DFT results

Crystal; Symmetry; Case; expt.; Functional; Remark; Result
La2HfWO8; Pc; neutral La vacancy (site 2 of 2), 24-atom cell; -; r²SCAN; -; "net spin moment of the cell 3 μB; largest spin moment on one atom 0.407 μB"
WMoSi4; C2/m; (1 0 0) face, 3.9 Å film; -; GGA-PBE; -; work function 4.4 eV
Ti4PdPt3SnSi3; R3m; -; -; rSCAN; -; "hole mass (harmonic mean over directions) 0.736 m_e; energy of mixing from Ti4PdPt3Sn4 and Ti4PdPt3Si4 in the P-43m structure 22.27 meV/atom"
Li2Pt3B; P4332; (001) surface, 6.8 Å film; -; BLYP; -; density of states within about 0.2 eV of the Fermi level 0.321 states/eV per atom
Ta3Ge4Si2; C2; -; -; optB86b-vdW; doubtful: it includes the strain energy of another functional's geometry; formation energy -0.3 eV/atom
SnGeSb4Te8; C2/m; sheet, 1 layer; -; HSE06@PBE; -; electron affinity 4.0 eV
Ga2InN3; P-3m1; neutral O interstitial, 24-atom cell, from the pure elements; -; GGA-PBE; doubtful: it includes the strain energy of another functional's geometry; formation energy 1.9 eV
LaSc2S4I; P4/mmm; neutral Vac_S, 32-atom cell, from the pure elements; -; r²SCAN; -; formation energy 3.4 eV
SnGeS3Se; C2/m; neutral Vac_S (next to 2 Ge and 1 Sn), 24-atom cell; -; LDA; -; "mean outward shift of the defect site's first shell of neighbours 0.097 Å; largest shift of a host atom 0.738 Å"
FeSb2; Pnnm; (0 0 1) face, 8.3 Å film; -; GGA-PBEsol; -; "density of states within about 0.2 eV of the Fermi level 0.991 states/eV per atom; spin polarisation near the Fermi level -38.48 %; largest spin moment on one atom 2.302 μB"
BaAl4; I4/mmm; (100) surface, 9.1 Å film; -; GGA-PBE; -; work function 3.5 eV
MgSiO3; C2/m; (100) surface, 15.5 Å film; -; GGA-PBE; doubtful: it includes the strain energy of another functional's geometry; surface energy 0.9 J/m2
BiSb; P2/m; (0 0 1) face, 6.4 Å film; -; PBE+D3(BJ); doubtful: it includes the strain energy of another functional's geometry; surface energy 0.5 J/m2
PbCdSSe; P3m1; Ag_Cd, 1 in 9; -; rev-vdW-DF2; doubtful; substitution energy 1.0 eV
Pt2GeSi; Pmc21; Sb_Ge, 1 in 8; -; r²SCAN; -; density of states within about 0.4 eV of the Fermi level 0.248 states/eV per atom
GaAlO3; R32; neutral Al-on-Ga antisite, 40-atom cell; GaAlO3 (alloy, R-3c): band gap = 6.45 eV (film, XPS energy-loss onset); r²SCAN; -; "calculated widest gap near the Fermi level 5.054 eV; calculated gap between filled and empty levels 5.054 eV"